DFT results

formula	symmetry	system	method	remark	result	measured
RbBeI3	C2/m	-	MS1	doubtful: it includes the strain energy of another functional's geometry	heat of formation -1.1 eV/atom	-
NiCu5Sb2	I4/mmm, no. 139	-	DFT (LDA)	doubtful: it includes the strain energy of another functional's geometry	heat of formation 0.1 eV/atom	-
FeTiTa	Imma, no. 74	-	AM05	-	theoretical E_gap 0.0 eV	-
Sc5AsSe4	Immm, no. 71	-	DFT-r2SCAN	-	θD from elastic constants 379.0 K	-
Ni2PtMn	I-4m2, no. 119	Cr_Mn center, site fraction 1/8	DFT-PBEsol	doubtful	DOS within ~0.4 eV of EF 1.227 states/eV per atom; spin polarisation near the Fermi level -7.05 %; total spin magnetic moment of the cell 4.226 Bohr magnetons; maximum spin magnetic moment on a single atom 3.107 Bohr magnetons	-
SrHBr2	Pm, no. 6	-	DFT-r2SCAN	-	theoretical E_gap 5.2 eV	-
FeMgCs2C6N6	Fm-3m, no. 225	-	DFT-HSE06	-	theoretical maximum bandgap in the neighbourhood of the Fermi energy 5.824 eV; theoretical occupied-unoccupied gap 5.824 eV	-
AlFeRu2	P4/mmm, no. 123	-	PBEsol+DMFT	-	maximum PM-phase persistent d-shell moment 2.374 Bohr magnetons; largest instantaneous d-shell magnetic moment 2.663 Bohr magnetons	-
ZrPtNi2Pd2	Imm2	-	DFT-HSE06	doubtful: the cell and its end members may not have kept one structure	enthalpy of mixing ΔH_mix from the F-43m end members ZrPtNi4 and ZrPtPd4 6.946 meV per atom	-
Cd2RbCsOSe2	P-1, no. 2	-	SevenNet-0 (machine-learned potential)	-	heat of formation -1.0 eV/atom	-
Zr2WGe2	P4/mbm	Ta substituting for Zr, 1 in 12	DFT-r2SCAN	-	substitution energy E_sub 1.3 eV	-
Pt2Mo	C2/m, no. 12	-	DFT-PBEsol	-	V/N 15 Å^3/atom	Pt2Mo (Immm): volume = 14.77 Å³/atom (diffraction)
Zr3RuRh2	P-3m1	-	r²SCAN+rVV10+SOC	doubtful: it includes the strain energy of another functional's geometry	heat of formation -0.8 eV/atom	-
Sc8Te7Se5	P1, no. 1	-	DFT-PBEsol	-	theoretical E_gap 0.0 eV	-
Cd7HgS6Te2	P3m1	neutral Te vacancy (site 2 of 2), 48-atom cell, from the pure elements	r²SCAN+D3(BJ)-ATM	-	defect formation energy 1.6 eV	-
Ti2SnO6	P-31m	(10-10) surface, 13.0 Å film	rigid-ion Morse (force field)	-	surface energy σ 2.0 J/m2	-